GLLB-SC predicts that rhombohedral ordered Zr0.5Ti0.5O2 (No. 166) (at p = 6 GPa) has a theoretical minimum direct energy gap of 3.794 eV. When Zr0.5Ti0.5O2 (alloy, Pbcn) at ambient pressure is measured, the band gap is 3.65 eV (diffuse reflectance at room temperature).
HSE06@PBE predicts that monoclinic C2GeO6 (No. 5) has a theoretical minimum direct energy gap of 6.644 eV.
HSE gives tetragonal O6Pb2SnTi (No. 123) a theoretical minimum direct energy gap of 3.059 eV.
HSE06@PBE predicts that alpha-LiFeO2-type lithium indate has a theoretical minimum direct energy gap of 3.705 eV.
HSE06@PBE gives beta-trisilicon tetranitride ([0001], [11-20] shear strain component = +6.75%) a theoretical minimum direct energy gap of 5.980 eV. In experiments on unstrained Si3N4 (Fd-3m), the band gap is 5.05 eV.
GGA-PBE predicts that rhombohedral ordered Ga0.75Al0.25P (No. 160) (ε_biax = +2.4% in the (0001) plane) has a theoretical minimum direct energy gap of 1.161 eV.
optB88-vdW gives Ru2GeSi (P21) (+3% uniaxial strain along [100]) (remark: doubtful: the gap is so narrow that the bands may be crossed or inverted) a theoretical minimum direct energy gap of 0.208 eV. As measured, unstrained RuSi0.5Ge0.5 (alloy, P213) has a band gap of 0.2 eV (electrical transport).
SCAN predicts that trigonal ordered Na0.75Li0.25S (No. 156) has a theoretical minimum direct energy gap of 1.640 eV.
GLLB-SC gives Mg2Hg3Zn3S8 (P3m1) (+1% biaxial strain in the (0001) plane) a theoretical minimum direct energy gap of 1.279 eV.
HSE06@PBE gives rhombohedral magnesium silicon nitride (No. 166) a theoretical minimum direct energy gap of 6.651 eV. In the lab, MgSiN2 (Pna21) shows a smallest direct gap of 6.35 eV (film, optical transmittance).
PBEsol+D3 gives rhombohedral AsIMg2 (No. 160) a theoretical minimum direct energy gap of 0.749 eV.
LAK predicts that monoclinic BiSbSeTe2 (No. 8) (uniaxial strain ∥ [100]: -2.4%) has a theoretical minimum direct energy gap of 0.422 eV.
GLLB-SC predicts that GaAl2PAs2 (P3m1) (-3.6% biaxial strain in the (0001) plane, other dimensions held) has a theoretical minimum direct energy gap of 2.647 eV.
r²SCAN+rVV10 gives orthorhombic Mg2S4SeSn3 (No. 44) a theoretical minimum direct energy gap of 0.426 eV.
PW91 gives trigonal Cl3CuLi2 (No. 164) (at p = 9 GPa) a theoretical minimum direct energy gap of 3.176 eV.
GGA-PBE gives cubic CoSbZr (No. 216) (at the lattice parameters of ZrCoBi) a theoretical minimum direct energy gap of 1.641 eV.
GGA-PBE gives tetragonal CdPbS2 (No. 115) a theoretical minimum direct energy gap of 1.433 eV.
GGA-PBEsol gives monoclinic C2KLaO6 (No. 8) (ε_biax = +1.5% in the (001) plane) a theoretical minimum direct energy gap of 4.159 eV.
HSE gives monoclinic ordered GeS0.25Te0.75 (No. 6) (uniaxial strain ∥ [001]: -1%) a theoretical minimum direct energy gap of 0.750 eV.
PBE0@PBE predicts that A-type Y2O3 (P-3m1) has a theoretical minimum direct energy gap of 6.796 eV. As measured, Y2O3 (Ia-3) has a band gap of 5.7 eV.
HSE gives Ba4Y2ScAlSe10 (Cm) a theoretical minimum direct energy gap of 2.552 eV.
HSE06@PBE gives hexagonal ordered Ge1.5Si1.5N4 (No. 174) (uniaxial strain ∥ [0001]: +1%) a theoretical minimum direct energy gap of 4.331 eV.
HSE06@PBE gives coesite (silicon(IV) oxide) (No. 15) a theoretical minimum direct energy gap of 7.686 eV. Experimentally, SiO2 (P42/mnm) has an optical gap of 8.75 eV (single crystal, 290 K, optical absorption threshold).
HSE06@PBE gives tetragonal GeMgO2 (No. 99) a theoretical minimum direct energy gap of 2.297 eV.
DFT-LDA predicts that monoclinic As3O8Y (No. 8) has a theoretical minimum direct energy gap of 1.814 eV.
GGA-PBE predicts that orthorhombic trilithium vanadate (No. 31) (uniaxial strain ∥ [010]: -0.8%) has a theoretical minimum direct energy gap of 4.012 eV. Experiment gives unstrained Li3VO4 (Pmn21) an optical gap of 3.87 eV (single crystal, UV-visible transmission edge).
GGA-PBE gives hexagonal AsCa4CsO3 (No. 187) a theoretical minimum direct energy gap of 1.840 eV.
r²SCAN gives orthorhombic ordered Sn0.25Si0.75C (No. 38) (uniaxial strain ∥ [100]: +1.6%, transverse dimensions constant) a theoretical minimum direct energy gap of 1.702 eV.
GGA-PBE predicts that cubic CsI6RbSn (No. 216) (uniaxial strain ∥ [111]: +2.25%) has a theoretical minimum direct energy gap of 0.154 eV.
PBE+D3(BJ) gives NaBaBi (P-62m) (+1.5% biaxial strain in the (0001) plane) a theoretical minimum direct energy gap of 0.264 eV.
PBE0 predicts that trigonal CdO6Zn5 (No. 156) (at p = 16 GPa) has a theoretical minimum direct energy gap of 2.341 eV.
DFT-LDA gives hexagonal S2SnZn (No. 187) a theoretical minimum direct energy gap of 0.731 eV.